Calculated properties

compound, symmetry, method, result, experiment
ErBiW2O9, Pnma, r²SCAN, lattice parameter a 31.889 Å; b-axis lattice constant 5.633 Å; c 3.930 Å, "a = 32.112, b = 5.64, c = 3.958 Å (293 K, diffraction, on the paper's own axes)"
ceria (CeO2), Fm-3m, SCAN, atomic volume 13.3 Å³/atom, "volume = 13.19 Å³/atom (295 K, diffraction)"
RbCoF3, Pm-3m, vdW-DF-cx, formation energy from the elements -2.22 eV atom⁻¹, -
Er, P63/mmc, revPBE+D3, atomic volume 29.7 Å³/atom, volume = 30.64 Å³/atom (diffraction)